compound; symmetry; theory; r²SCAN energy gap with spin-orbit interaction [eV]; observed
V2TiCrO10; P-4m2; r2SCAN+SOC; 1.58; -
Ti11Ba4O26; P1; r2SCAN+SOC; 3.03; -
GaInLi2Se4; I-4; r2SCAN+SOC; 2.33; -
Cs3NaRe6C6N6S8; Pmna; r2SCAN+SOC; 2.20; -
RuFr2O2F4; C2/m; r2SCAN+SOC; 1.39; -
lanthanum tungsten nitride; C2/c; r2SCAN+SOC; 2.69; LaWN3 (R3c): band gap 1.2 eV (powder)
KBr2F11; I4/mcm; r2SCAN+SOC; 3.51; -
CdHgK2Br6; R3; r2SCAN+SOC; 1.24; -
CaPb4Se5; I4/mmm; r2SCAN+SOC; 0.39; -
C3H5CdCl3N2; C2/c; r2SCAN+SOC; 4.31; -
HfK2H6; P-62m; r2SCAN+SOC; 4.14; -
cesium tetrachloroaurate; C2/c; r2SCAN+SOC; 1.98; -